Simulation summary

Q: What does r2SCAN+rVV10 give for the copper mercury selenide CuHg2Se (R-3m)?
A: The density ρ is 8.86 g/cm³, the energy above the lowest-energy combination of other phases is 150 meV per atom, the cohesive energy (E_coh) is 2.06 eV/atom and the DOS(EF) is 0.46 per eV per atom.

Q: What does DFT (r2SCAN) give for Li2Zr5S8 (C2/m)?
A: The ratio of the two largest principal plasma energies (smaller/larger) is 0.92, the average interband ε2 from 800 to 2500 nm is 22.0, the ⟨σ_abs⟩/V over the 700–1350 nm band for a small sphere in H₂O is 11.4 μm² per μm³ and the ⟨σ_abs⟩/V over the 400–700 nm band for a small sphere in H₂O is 21.6 μm² per μm³.

Task: estimate the DFT (PBEsol) result for the ruthenium gallium antimonide RuGaSb (F-43m).
Answer: average volume per atom 18.9 Å3/atom

Task: estimate the DFT (r2SCAN) result for the calcium palladium hydride CaPd3H2 (P4/mmm).
Answer: density ρ 8.22 g/cm³, energy above the lowest-energy combination of other phases 40 meV per atom and DOS(EF) 0.14 per eV per atom

Q: What does a fit to the RPA's screening (on r2SCAN's bands) give for LiAsSe2 (Cc)?
A: The inverse screening length μ is 1.18 Å⁻¹.

Q: What does Boltzmann equation in PET-MAD, on a structure that the potential relaxed and DFT didn't give for Na3AgPb2O6 (C2/m) (temperature: 300)?
A: The mean lattice thermal conductivity κL at room temperature (BTE, machine learning potential) is 2.00 W/(m·K), the κL along the highest-κL direction (BTE, MLIP, 300 K) is 2.41 W/(m·K), the MLIP-BTE phonon thermal conductivity at room temperature, minimised over all directions is 1.43 W/(m·K), the max-to-min anisotropy ratio of the phonon thermal conductivity at room temperature from BTE calculations with a machine-learned force field is 1.68, the directionally averaged lattice thermal conductivity κL of the isotopically pure crystal at room temperature from the phonon BTE with an ML potential is 2.00 W/(m·K) and the mean relative phonon linewidth at room temperature (BTE, machine-learning potential) is 6.0 %.

Q: What does PBEsol, quasi-harmonic to first order give for α-Ta2C?
A: The PBEsol coefficient of linear thermal expansion (CLTE) at room temperature, averaged over the three axes is 4.2 ppm/K, the average linear thermal expansion coefficient from 300 to 1000 K calculated with PBEsol is 4.9 ppm/K and the PBEsol Grüneisen parameter γ at room temperature is 1.41.
Experimentally, Ta2C (P-3m1) has a linear thermal expansion coefficient of 7.8 10⁻⁶/K.

Q: What does DFT (r2SCAN) give for the potassium sodium sulfide KNa2S (P-3m1)?
A: The average volume per atom is 34.3 Å3/atom.

Q: What does DFT (r2SCAN) give for ZrHfO2Se2 (P4mm)?
A: The density ρ is 7.22 g/cm³, the energy above the lowest-energy combination of other phases is 63 meV per atom and the cohesive energy (E_coh) is 6.42 eV/atom.

Task: estimate the DFT (r2SCAN) result for NaBrO2 (C2/c).
Answer: total (electronic + ionic) dielectric constant 5.2

Q: What does DFT (r2SCAN) give for the silver bismuth sulfide AgBiS2 (C2/c) (remark: without LO-TO splitting)?
A: The ω_max(Γ) is 274 cm-1.

Task: estimate the DFT (r2SCAN) result for inverse perovskite Ba3PbO (Pm-3m).
Answer: average volume per atom 33.1 Å3/atom
Experimentally, Ba3PbO (Pm-3m) has a volume of 32.54 Å³/atom (diffraction).

Task: estimate the r2SCAN+rVV10 result for Y6PdBr10 (P-1).
Answer: density ρ 4.56 g/cm³, energy above the lowest-energy combination of other phases 14 meV per atom and cohesive energy (E_coh) 4.47 eV/atom

Q: What does PBEsol, at 300 K with vibrations give for Ti3Mo2Ga3H (P63/mcm)?
A: The V(300 K) from PBEsol including phonons is 14.11 Å3/atom.

Q: What does DFT (r2SCAN) give for K2Na3NpO6 (C2/m)?
A: The average volume per atom is 15.6 Å3/atom.

Task: estimate the HSE06 with spin-orbit coupling where it matters result for Pb2TeI2 (R-3m) (carriers: electrons).
Answer: conduction-band effective mass 0.19 mₑ

Task: estimate the PET-MAD, harmonic (on a structure that the potential relaxed and DFT didn't) result for the yttrium molybdenum boride YMo2B6 (Immm) (element: Y).
Answer: MLIP-predicted lowest ω_opt(Γ) (< 0 if imaginary) 98 cm-1, ω_max(Γ) (MLIP, no LO-TO splitting) 869 cm-1, lowest vibrational wavenumber among modes that double the unit cell (machine-learned force field, negative when imaginary) 68 cm-1, imaginary soft-mode frequency from an ML potential (most negative value, 0 if none) 0 cm-1, phonon ω_max (MLIP) 869 cm-1 and average phonon frequency from a machine-learning interatomic potential 442 cm-1

Q: What does DFT (r2SCAN) give for Mg2Rh4PdB2As (P4/mbm)?
A: The average volume per atom is 13.0 Å3/atom.

Task: estimate the DFT (r2SCAN) result for intermetallic Ca2AuPb (P4/mmm).
Answer: minimum eigenvalue of the electron-phonon resistivity tensor ρe-ph at room temperature 13.61 uOhm cm, maximum-to-minimum directional resistivity ratio 2.49, phonon-limited resistivity at 77 K from the Ziman formula (r2SCAN) 3.90 uOhm cm, phonon-limited (1/ρ)(dρ/dT) at room temperature from r2SCAN 0.34 % per K, τ_Drude (300 K, r2SCAN) 8.3 fs and Drude plasma frequency calculated with r2SCAN 5.88 eV

Task: estimate the r2SCAN+rVV10 result for the strontium thallium nitride Sr2TlN (Cmcm).
Answer: density ρ 6.34 g/cm³, energy above the lowest-energy combination of other phases -23 meV per atom, cohesive energy (E_coh) 3.41 eV/atom and DOS(EF) 0.41 per eV per atom

Q: What does DFT (PBEsol) give for intermetallic LiPt3Cd2 (P4/mmm)?
A: The magnetic moment per atom is 0.00 μB per atom.

Q: What does r2SCAN+rVV10 give for Lu2Te4O11 (C2/c)?
A: The highest value of the Brillouin figure n⁷p²/(ρv) is 660.7 10⁻⁹ m² s/kg, the dn_avg/dP is 13.43 10⁻³ per GPa, the largest stress-optical coefficient is 12.01 per TPa and the max. AOFM for longitudinal acoustic waves is 27.3 10⁻¹⁵ s³/kg.

Task: estimate the r2SCAN+rVV10 result for chalcopyrite-type FeCuSe2.
Answer: magnetic moment per atom 0.00 μB per atom

Task: estimate the DFT (r2SCAN) result for AcTeS (I4/mmm).
Answer: transparency bandwidth above the lowest plasmon energy 0.51 eV, bandwidth of hyperbolic dispersion 1.99 eV, C* 55, L* colour parameter 79, CIELAB a* -7 and CIE b* 55